First-principles data

Compound  Space group  System  Method  Remark  Highest optical phonon frequency at Γ [cm-1]  observed
GaCaN  P4/nmm  -  PBEsol  without LO-TO splitting  705  -
CdI2-type HfS2  -  -  LDA  without LO-TO splitting  343  highest zone-centre phonon = 340.2 cm⁻¹ (1T, 300 K, Raman scattering)
CaCdYZn  P4mm  -  PBEsol  without LO-TO splitting  178  -
AlHfSe  P4/nmm  -  HSE06  without LO-TO splitting  397  -
brownmillerite Sr2In2O5  Ima2  +1% uniaxial strain along [001]  r2SCAN  without LO-TO splitting  679  -
VAgF6  C2/m  +1% uniaxial strain parallel to [010]  PBEsol  without LO-TO splitting  620  -
Pt2SnSe6  P-3m1  +1.5% equibiaxial strain in (0001)  rVV10  without LO-TO splitting  219  -
Hf6N2O  P-31m  -  HISS  without LO-TO splitting  534  -
ordered SnS0.25Se0.75  R-3m  -1.2% uniaxial strain parallel to [1-100]  PET-OMAD-S (machine-learned potential)  without LO-TO splitting  195  -
As2O3  P31c  -  PBEsol  without LO-TO splitting  742  As2O3 (P21/c): highest zone-centre phonon = 814 cm⁻¹ (Raman)
ScCsSTe  R3m  -  PET-OMat-S (machine-learned potential)  without LO-TO splitting  267  -
ordered PdSe0.75S1.25  P3m1  -  r2SCAN+D3(BJ)  without LO-TO splitting  319  -
Mg2Sc2Cu  I4/mmm  -1.5% uniaxial strain along [100]  r2SCAN  without LO-TO splitting  265  -
Ca5B3O9F  Cm  under 6 GPa pressure  r2SCAN  without LO-TO splitting  1385  -
CdZnSn2As4  I-4  at 1.5 GPa  r2SCAN  without LO-TO splitting  240  -
SnBi2SrO6  R3  under 4 GPa pressure  PBEsol  without LO-TO splitting  590  -
NiMnCo4Fe6  C2/m  -  r2SCAN  without LO-TO splitting  331  -
TaHf3O  Pm-3m  +1.5% uniaxial strain parallel to [110]  PET-OMat-S (machine-learned potential)  without LO-TO splitting  475  -
ordered AlSb0.75As0.25  R-3m  under 3 GPa pressure  PET-MAD-S 1.6 (machine-learned potential)  without LO-TO splitting  287  -
BeO  Pm-3n  -  LDA  without LO-TO splitting  1044  BeO (bromellite, P63mc): highest zone-centre phonon = 1097 cm⁻¹ (Raman)
In8NP7  P-4m2  -  GFN1-xTB (tight binding)  without LO-TO splitting  379  -
Li3CeBi2  P-3m1  +0.75% biaxial strain in the (10-10) plane  r2SCAN  without LO-TO splitting  351  -
Sc2Se3  Immm  +1% uniaxial strain parallel to [010]  PBEsol  without LO-TO splitting  279  -
Ni3Al  Fm-3m  -  AM05  without LO-TO splitting  350  -